{"compound": "tetragonal FeIn2F4", "space_group": "I4/mmm", "method": "DFT-PBEsol", "enthalpy of formation [eV per atom]": -1.63}
{"compound": "tetragonal RuCoSi2", "space_group": "P4mm", "system": "6 GPa", "method": "DFT-PBE", "electronic density of states near the Fermi level (within about 0.2 eV) [states/eV per atom]": 0.597, "mean Fermi velocity ⟨vF⟩ [10⁵ m/s]": 2.791}
{"compound": "rhombohedral TlScSe2", "space_group": "R-3m", "system": "-1.2% strain applied along the [0001] axis", "method": "DFT-PBEsol", "strain-induced change in total energy [meV per atom]": 0.842, "uniaxial stress (+ tensile, − compressive) [GPa]": -0.864}
{"compound": "trigonal Hf3SrBa2O9", "space_group": "P-3m1", "method": "SevenNet-l3i5 (machine-learned potential)", "remark": "without LO-TO splitting", "top zone-centre optical mode [cm-1]": 790}
{"compound": "cubic TiZrSr2O6", "space_group": "Fm-3m", "system": "lattice fixed to that of Ba2ZrTiO6", "method": "vdW-DF", "theoretical direct gap Eg,dir [eV]": 2.207}
{"compound": "Sn2GeSiO8", "space_group": "Cmm2", "method": "WC", "theoretical direct gap Eg,dir [eV]": 1.057}
{"compound": "Zr3TiO8", "space_group": "P-4m2", "method": "DFT-PBEsol", "volume per atom [Å³ per atom]": 10.8}
{"compound": "cubic FeSr2TeO6", "space_group": "Fm-3m", "method": "DFT-PBE", "net spin moment [μB per atom]": 0.41}
{"compound": "rhombohedral GeVCSn", "space_group": "R3m", "method": "r2SCAN+rVV10", "remark": "doubtful: the average over energy may be far from the value at the Fermi level itself, and can even change the other way", "electronic density of states near the Fermi level (within about 0.2 eV) [states/eV per atom]": 0.502}
{"compound": "SnSiO4", "space_group": "I41md", "method": "DFT-r2SCAN", "remark": "doubtful: it includes the strain energy of another functional's geometry", "enthalpy of formation [eV per atom]": -2.27}
{"compound": "Mg2LaNi9", "space_group": "R-3m", "system": "-1% biaxial strain in the (0001) plane", "method": "PET-OMat-S (machine-learned potential)", "volume per atom [Å³ per atom]": 13.5}
{"compound": "monoclinic Ni4GeSi3", "space_group": "Pm", "method": "PET-OMat-S (machine-learned potential)", "lowest zone-centre optic mode frequency (negative when imaginary) [cm-1]": 137.5}
{"compound": "SnO", "space_group": "Cmce", "method": "DFT (LDA)", "electron effective mass [m0]": 0.29}
{"compound": "hexagonal HfMoS4", "space_group": "P-6m2", "method": "r2SCAN+D3(BJ)", "c33 [GPa]": 46.69, "c44 [GPa]": 9.08, "Poisson's ratio from the Hill-averaged bulk and shear moduli": 0.274}
{"compound": "orthorhombic Ru3OsB8", "space_group": "Amm2", "method": "SevenNet-l3i5 (machine-learned potential)", "shear modulus (VRH average) [GPa]": 106.9, "Young's modulus E in the Hill approximation [GPa]": 281.8}
{"compound": "Ca2PbZrO6", "space_group": "Fm-3m", "method": "HSE06@PBE", "theoretical direct gap Eg,dir [eV]": 4.524}
{"compound": "cubic AlInHg", "space_group": "F-43m", "method": "DFT-PBE", "c44 [GPa]": 3.80, "Poisson's ratio from the Hill-averaged bulk and shear moduli": 0.454, "longitudinal wave velocity of the polycrystalline aggregate [km/s]": 2.470, "vt (polycrystal) [km/s]": 0.718, "elastic Debye temperature θD [K]": 83.09}
{"compound": "rhombohedral SnMnSe3", "space_group": "R3", "system": "ferromagnetically ordered", "method": "DFT-HSE06", "net spin moment [μB per atom]": 0.76}
{"compound": "Al3P2As", "space_group": "P3m1", "system": "-2.4% biaxial strain in the (0001) plane", "method": "PW91", "strain-induced change in total energy [meV per atom]": 14.17, "average of the two in-plane principal stresses (tension taken as positive) [GPa]": -4.496}
{"compound": "cubic MnIr3N", "space_group": "Pm-3m", "system": "lattice fixed to that of Ir3CdN", "method": "MS2", "electronic density of states near the Fermi level (within about 0.2 eV) [states/eV per atom]": 0.896, "spin polarisation near the Fermi level [%]": -3.58, "maximum local spin moment [Bohr magnetons]": 4.205}
{"compound": "monoclinic Mg4SeTe3", "space_group": "Cm", "system": "-1.5% biaxial strain parallel to (001)", "method": "DFT-PBE", "theoretical energy gap [eV]": 2.03}
{"compound": "trigonal W2S3Se", "space_group": "P-3m1", "system": "20% unlike-species pairs, P-3m1 ordering", "method": "PBE+D3(BJ)", "theoretical energy gap [eV]": 0.57}
{"compound": "monoclinic SnMgO2", "space_group": "P2_1/m", "system": "shear strain of +3.6% between the [001] and [010] directions", "method": "PBE+D3", "theoretical direct gap Eg,dir [eV]": 2.305}
{"compound": "defect chalcopyrite CdIn2Te4", "space_group": "I-4", "method": "HSE06@PBE", "theoretical energy gap [eV]": 1.51, "measured": "band gap = 1.2 eV (295 K, photocurrent spectroscopy)"}
{"compound": "Hf4WSi5", "space_group": "R-3m", "system": "at 6 GPa", "method": "PW91", "electronic density of states near the Fermi level (within about 0.2 eV) [states/eV per atom]": 0.295}
{"compound": "trigonal Sb4TeSe", "space_group": "P-3m1", "method": "DFT-PBEsol", "enthalpy of formation [eV per atom]": -0.08}
{"compound": "trigonal Ga2TeSe", "space_group": "P-3m1", "system": "+3.6% biaxial strain parallel to (0001)", "method": "PET-OMAD-S+D3(BJ) (machine-learned potential)", "volume per atom [Å³ per atom]": 26.7}
{"compound": "willemite-II silicon nitride", "space_group": "I-43d", "system": "15 GPa", "method": "HSE06@PBE", "theoretical energy gap [eV]": 5.65, "measured": "Si3N4 (amorphous) at ambient pressure: band gap = 4.8 eV (photoelectron spectroscopy)"}
{"compound": "rhombohedral rhodium(III) oxide", "space_group": "R-3c", "system": "-1.5% biaxial strain parallel to (10-10)", "method": "MACE-MPA-0+D3(BJ) (machine-learned potential)", "strain-induced change in total energy [meV per atom]": 4.534, "average of the two in-plane principal stresses (tension taken as positive) [GPa]": -4.464}
{"compound": "monoclinic SnCuInAg", "space_group": "Pm", "system": "-1% strain applied along the [001] axis", "method": "DFT-PBEsol", "volume per atom [Å³ per atom]": 19.5}
{"compound": "Na3CuCl4", "space_group": "P-43m", "method": "DFT-PBE", "total (electronic + ionic) dielectric constant": 4.6}
{"compound": "Suzuki-type MgLi6Br8", "space_group": "Fm-3m", "method": "DFT-PBE", "volume per atom [Å³ per atom]": 22.8}